Calculations on β-trimagnesium diarsenide (P-3m1, no. 164) with DFT (r2SCAN) yield an atomic volume of 21.2 Å³/atom. When Mg3As2 (Pn-3m) is measured, the volume is 22.70 Å³/atom (diffraction).
With r2SCAN+rVV10, we obtain for (AsH3)(As4S4) (P1, no. 1) an atomic volume of 24.1 Å³/atom.
With DFT (r2SCAN), we obtain for BaSrMg2Ta2N6 (P2/c, no. 13) an atomic volume of 14.2 Å³/atom.
With r2SCAN+rVV10, we obtain for Cs5BiTaO3 (Cmc21, no. 36) (spin-unpolarized) an atomic volume of 40.0 Å³/atom.